boron nitride (BN) (P-6m2, hexagonal) by r²SCAN+rVV10 → volume per atom 8.7 Å^3/atom [observed: BN (F-43m): volume = 5.91 Å³/atom (diffraction)]
In2PSb (R3m) by PET-OMAD-S (machine-learned potential) → volume per atom 29.8 Å^3/atom
M-carbon (C) by DFT-PBEsol → volume per atom 5.9 Å^3/atom [observed: C (Fd-3m): volume = 5.67 Å³/atom (diffraction)]
C14 ZrAl2 (P63/mmc) by DFT-PBEsol → volume per atom 17.4 Å^3/atom
LaIn3 (Pm-3m, cubic) by SevenNet-l3i5 (machine-learned potential) → volume per atom 27.6 Å^3/atom
HfMo2TiO8 (Pmmm, orthorhombic) by DFT-PBE → volume per atom 11.8 Å^3/atom
ordered Ga0.25Al0.75 (Cmmm, orthorhombic) by PET-OMat-S (machine-learned potential) → volume per atom 16.9 Å^3/atom
SnGe4CSi14 (P1) by GFN1-xTB (tight binding) → volume per atom 21.4 Å^3/atom